Compound, Symmetry, System, Method, Remark, net magnetic moment μ [μB/atom], measured
TiCoGe, P31m, -, PBE, -, 0.10, -
CoFe, Cmme, "(010) surface, 7.9 Å film", PW91, -, 2.18, -
FePd (11-20) surface, R-3m, d_slab = 8.1 Å, PBEsol, -, 1.68, -
beta-FeB, Pnma, -, PBE, -, 0.57, "saturation moment per atom 0.549 μB (powder, magnetometry)"
Fe3Ga, -, "(111) film, ~8 Å thick, outermost Fe replaced by Pt", RPBE, -, 1.04, -
rutile VO2 (100) surface, P42/mnm, d_slab = 11.3 Å, RPBE, -, 0.33, -
L12 Ni3Al, -, -, r²SCAN, -, 0.22, saturation moment per atom 0.0575 μB (L12)
CoPdNi2 (010) surface, C2/m, d_slab = 7.8 Å, PBE, -, 0.93, -
PbBiFeZrO6, Imm2, -, BLYP, -, 0.50, -
InTiF4, P-43m, -, PBEsol, -, 0.17, -
MnCrGa2, Fm-3m, -, LDA, -, 1.04, -
NiAs-type CrSb (11-20) surface, P63/mmc, d_slab = 6.0 Å, PBE, -, 1.54, -
VCrP2Se8, C2, "sheet, 2L", r2SCAN+rVV10, -, 0.42, -
Heusler TiCo2Mn (110) surface, -, d_slab = 6.2 Å, PBE, doubtful, 1.13, -
CoAl, C2/m, -, LDA, -, 0.16, -
CoNi2Cu (110) surface, Pmm2, d_slab = 4.0 Å, PBEsol, -, 0.76, -
Fe2CoNi (110) surface, P4/mmm, d_slab = 8.1 Å, PBE, -, 1.98, -
Fe2TiO5, Cmcm, "(001) surface, 5.1 Å film", PBE, not the ground state, 0.88, -
Ti2Nb2Co3Ru, Fmmm, -, PBEsol, -, 0.50, -
Co2B, I4/mcm, -, PBE, -, 0.65, "saturation moment per atom 0.507 μB (Al2Cu type, bulk magnetic measurements)"
MnNiAs, F-43m, -, PBEsol, -, 1.33, -
bcc Fe, Im-3m, "(001) surface, 7.0 Å film", PBE, -, 2.64, -
NaFeO2 (11-20) surface, R-3m, d_slab = 7.1 Å, WC, -, 0.60, -
VMnN, I41md, -, PBE, doubtful, 0.34, -